At the WC level, PdCo3 (R-3m) (-0.75% biaxial strain in the (0001) plane) shows a total magnetic moment per atom of 1.3 μ_B/atom.

According to optB88-vdW, Ba₃SrO₄ (Pm-3m, cubic) (+3% uniaxial strain along [001]) has a me* of 0.49 mₑ.

At the DFT (PBEsol) level, TiZrO₄ (Cmmm, orthorhombic) (remark: without LO-TO splitting) shows an ω_max(Γ) of 784 cm⁻¹. Measurements on TiZrO4 (zirconium titanate, Zr/Ti disordered, Pbcn) find a highest zone-centre phonon of 790 cm⁻¹ (powder, Raman spectroscopy).

At the PET-OMAD-S (machine-learned potential) level, Si₅C₃Ge₂ (R3m, rhombohedral) shows a V/N of 14 A^3/atom.

According to rev-vdW-DF2, AlB5N3P3 (P3m1) has a density of states within about 0.4 eV of the Fermi energy of 0.266 states/eV per atom.

According to DFT-LDA, Cs₄WSO₆ (P3, trigonal) has a mass per unit volume of 4.885 g cm⁻³, a mean NN distance of 2.108 Å, a lattice parameter a of 6.478 Å, a unit-cell parameter c of 7.891 Å and a mean distance d_avg of the 3 nearest atoms from the S site of 1.537 Å.

At the DFT (PBEsol) level, Ta₅VN₆ (P-6, hexagonal) (+0.5% uniaxial strain along [1-100]) shows a V/N of 11 A^3/atom.

According to DFT (PBE), NaLiC₂ (C2/c, monoclinic) (-0.75% biaxial strain in the (001) plane) has a calculated band gap Eg of 3.5 eV.